Q: What does r2SCAN meta-GGA give for GaInO3 (space group R3c, no. 161) ((0001)-plane biaxial strain: -0.75%)?
A: The volume is 10.9 Å³ per atom.
Experimentally, unstrained GaInO3 (P63/mmc) has a volume of 11.42 Å³/atom (diffraction).

Q: What does SG4 give for In2CdGeSb4 (space group I-42m, no. 121)?
A: The volume is 32.7 Å³ per atom.

Q: What does GGA-PBEsol give for MgIn2SnN4 (space group I-42m)?
A: The volume is 14.7 Å³ per atom.

Task: estimate the HSE06 hybrid DFT result for Nb2Sn (space group Fmmm).
Answer: volume 18.9 Å³ per atom

Task: estimate the optPBE-vdW result for SnO2 (space group Pnma, no. 62).
Answer: volume 13.6 Å³ per atom
In experiments on SnO2 (P42/mnm), the volume is 11.91 Å³/atom (diffraction).

Q: What does PET-OMat-S (machine-learned potential) give for Zn3BeS4 (space group I-42m, no. 121)?
A: The volume is 18.6 Å³ per atom.

Task: estimate the HSE06 hybrid DFT result for Sn4InSr (space group C2/m, no. 12).
Answer: volume 29.4 Å³ per atom

Task: estimate the PET-MAD-S 1.6 (machine-learned potential) result for wurtzite MgTe (space group P63mc) (+1.5% biaxial strain in the (0001) plane).
Answer: volume 34.4 Å³ per atom
Experimentally, unstrained MgTe (P63mc) has a volume of 33.00 Å³/atom (diffraction).

Q: What does r2SCAN meta-GGA give for GaNbZrC (space group P63mc, no. 186)?
A: The volume is 15.6 Å³ per atom.

Q: What does MACE-MPA-0 (machine-learned potential) give for Ca6Si2SO (space group C2/m, no. 12)?
A: The volume is 24.5 Å³ per atom.

Q: What does r2SCAN meta-GGA give for Al9TiY2 (space group P-3m1, no. 164)?
A: The volume is 17.8 Å³ per atom.

Q: What does MACE-MPA-0 (machine-learned potential) give for Al3Fe2Mn (space group P4/mmm, no. 123)?
A: The volume is 12.2 Å³ per atom.